1. Ga$_{4}$AlP$_{5}$ [Imm2], (010) in-plane biaxial strain of -1.5%: HSE06@PBE calculated bandgap 2.09 eV
2. GaAlO$_{3}$ [R3c], (0001) in-plane biaxial strain of +2.4%: GLLB-SC calculated bandgap 5.83 eV; vs expt.: GaAlO3 (alloy, R-3c): band gap 6.45 eV (film, XPS energy-loss onset)
3. WSSe [P-6m2], (0001) in-plane biaxial strain of -2%: GW (G0W0 from PBE) (remark: doubtful) calculated bandgap 1.31 eV; vs expt.: WSSe (P3m1): optical gap 1.89 eV (film, 1 layer, 4 K, reflectance contrast and photoluminescence)
4. Li3SrInTe4 [P-43m]: GW (G0W0 from PBE) calculated bandgap 2.06 eV
5. TiNbMoN3 [P3m1]: PBEsol calculated bandgap 0.00 eV
6. Ta$_{4}$VC$_{5}$ [R-3m]: r2SCAN calculated bandgap 0.00 eV
7. zinc-blende InSb, uniaxial strain ε = +1% along [001]: PBEsol calculated bandgap 0.00 eV; vs expt.: unstrained InSb (ZnS type, F-43m): band gap 0.17 eV (298 K)
8. AgLi3H8N4 [I-4], on the lattice of NaLi3H8N4: PBEsol calculated bandgap 1.68 eV
9. MnFe [P4/nmm], (001) in-plane biaxial strain of +0.75%: PBEsol calculated bandgap 0.00 eV
10. cubic Rb$_{2}$SnBr$_{6}$, constrained to the Rb$_{2}$SnCl$_{6}$ lattice: HSE06@PBE calculated bandgap 1.93 eV
11. HfCoGa$_{5}$ [P4/mmm], (001) in-plane biaxial strain of -0.5%: PBE calculated bandgap 0.00 eV
12. Sb$_{2}$Te$_{3}$ [C2/m]: r2SCAN+rVV10 calculated bandgap 0.29 eV; vs expt.: Sb2Te3 (layered quintuple-layer structure, R-3m): band gap 0.2 eV (scanning tunneling spectroscopy)
13. Al$_{2}$SeS, freestanding sheet: HSE06@PBE calculated bandgap 2.84 eV
14. AgNO$_{2}$ [Imm2], +2.4% strain along the [100] axis, no transverse cell relaxation: rVV10 calculated bandgap 1.31 eV
15. Ti4Hf4CN7 [Amm2], at 5 GPa: PBE calculated bandgap 0.00 eV
16. RuNi2AgAl4 [P4/mmm]: PW91 calculated bandgap 0.00 eV